First-principles data

Task: estimate the DFT (LDA) result for UCuBi2 (space group P4/nmm) (remark: not the ground state).
Answer: volume 22.7 Å3/atom

Task: estimate the DFT-PBEsol result for anatase-type ZrO2.
Answer: volume 14.2 Å3/atom
Measurements on ZrO2 (P21/c) find a volume of 11.73 Å³/atom (298 K, diffraction).

Task: estimate the DFT-HSE06 result for dreyerite (BiVO4).
Answer: volume 14.3 Å3/atom
In the lab, BiVO4 (I41/amd) shows a volume of 14.63 Å³/atom (diffraction).

Q: What does DFT-PBEsol give for Ba2MgF6 (space group I4/mmm, no. 139)?
A: The volume is 14.7 Å3/atom.

Q: What does DFT-r2SCAN give for AlIrCo4 (space group F-43m, no. 216)?
A: The volume is 12.0 Å3/atom.

Task: estimate the PET-OMat-S (machine-learned potential) result for Cu2HgSnS4 (space group Fmm2).
Answer: volume 21.9 Å3/atom

Task: estimate the DFT-PBEsol result for ordered In2Se0.5S0.5 (space group C2/m, no. 12).
Answer: volume 24.7 Å3/atom

Task: estimate the EAM (force field) result for Fe6CoNi5Pt2 (space group Amm2, no. 38).
Answer: volume 11.5 Å3/atom